Calculated properties

Within PBEsol, HfZrTi4V2Si8 in Cmmm (remark: doubtful: the cell and its end members may not have kept one structure) is found to have an alloy formation enthalpy from the Pmmm parent compounds ZrTi2VSi4 and HfTi2VSi4 of 0.183 meV atom⁻¹.
Within PBEsol, a δ-Ni2Si(100) slab (9.8 Å thick) is found to have a specific surface energy of 2.12 J m⁻².
In experiments on GeSe (Pnma), the smallest direct gap is 1.52 eV (nanostructure, 4 layers, diffuse reflectance). A sheet of α-GeSe in Pnma (1 layer) was studied in HSE06@PBE, where its theoretical lowest direct bandgap equals 1.606 eV.
Within PBE, a TiMoC(11-20) slab in P3m1 (4.5 Å thick) is found to have a near-Fermi-level density of states (DOS, window half-width ≈ 0.2 eV) of 0.816 states/eV per atom.
Within r2SCAN, a Cd-for-In substitution (site 2 of 6) in In6As5Sb in P3m1 (doped with 16.7% cadmium) (remark: doubtful) is found to have a M_tot per cell of 0.004 Bohr magnetons and a highest spin moment of any atom of 0.002 Bohr magnetons.
Within MACE-MPA-0+D3(BJ) (machine-learned potential), ordered Mo0.75W0.25SSe in R3m is found to have a volume per atom of 18.7 Å3/atom.
Within r2SCAN, the (11-20) surface of Ge4Si3C in P3m1 (7.5 Å film) is found to have an average nearest-neighbor distance of 2.197 angstrom, a height difference between the highest and lowest nuclei in the film of 6.757 angstrom and a shortest interatomic distance of 1.843 angstrom.
Within HSEsol, a 2D slab of ordered BiAsSe1.5Te1.5 (remark: doubtful) is found to have an electron affinity χ of 4.83 eV.
a CaF2-type NiSi2(111) slab (6.2 Å thick) was studied in PBEsol, where its specific surface energy equals 1.25 J m⁻².
Within PBE, AgAl3 in P-1 is found to have a lattice parameter a of 2.882 angstrom, a cell parameter along the b axis of 4.958 angstrom and a unit-cell parameter c of 9.543 angstrom.
Ba2RuSnO6 in Fm-3m was studied in r2SCAN (remark: doubtful), where its near-Fermi-level density of states (DOS, window half-width ≈ 0.4 eV) equals 0.345 states/eV per atom and its spin polarisation in the vicinity of the Fermi level equals -84.09 %.
The (11-20) surface of LiAlS2 in R3m (9.5 Å film) was studied in PBE+D3(BJ) (remark: doubtful: it includes the strain energy of another functional's geometry), where its specific surface energy equals 0.57 J m⁻².
When Hf (P63/mmc) is measured, the work function is 3.53 eV (thermal work function, thermionic). an omega-Hf(0001) slab (16.2 Å thick) was studied in revPBE, where its E_vac − E_F equals 3.14 eV.
A (0001) film of Cu3Sn (about 8 Å thick, with Ir for the outermost Sn) was studied in r2SCAN, where its E_vac − E_F equals 4.92 eV.
Within r²SCAN+rVV10, the (101) surface of NaBi in P4/mmm (11.3 Å film) (remark: doubtful: it includes the strain energy of another functional's geometry) is found to have a specific surface energy of 0.43 J m⁻².
Within r2SCAN, a neutral Ge vacancy defect in MgGeTi2O6 in R3 (periodic cell with 40 atoms) (remark: doubtful) is found to have a theoretical widest gap in the density of states around E_F of 1.510 eV.
Within PET-OMat-S (machine-learned potential), a W-for-Hf substitution (3-fold site) in ε-Hf3N2 (1 out of 21) is found to have a substitution energy of 1.66 eV.
an ordered GaAs0.8Sb0.2(11-20) slab in R3m (4.1 Å thick) was studied in PBEsol, where its specific surface energy equals 0.51 J m⁻².
an ordered Mg0.2Zn0.8O(100) slab in C2/m (17.4 Å thick) was studied in r²SCAN+D4, where its specific surface energy equals 2.46 J m⁻².
Within PBEsol+D3(BJ), Cd3F2Br2Cl2 in Fmmm (remark: doubtful) is found to have a directionally averaged hole effective mass (harmonic mean) of 0.701 m_0.
A neutral Al vacancy defect in ordered Ga0.5Al0.5P in R3m (28-atom supercell, referenced to the pure elements) was studied in PBEsol, where its defect formation energy equals 3.02 eV.
a wurtzite GaSb(10-10) slab in P63mc (14.9 Å thick) was studied in PBEsol, where its specific surface energy equals 0.47 J m⁻².
ordered Ge0.25Si0.75O2 in P3 was studied in PBE, where its heat of formation equals -2.49 eV/atom.
a GdYGe2(010) slab in Amm2 (4.3 Å thick) was studied in PBEsol (remark: doubtful), where its near-Fermi-level density of states (DOS, window half-width ≈ 0.2 eV) equals 0.836 states/eV per atom and its spin polarisation in the vicinity of the Fermi level equals -16.99 %.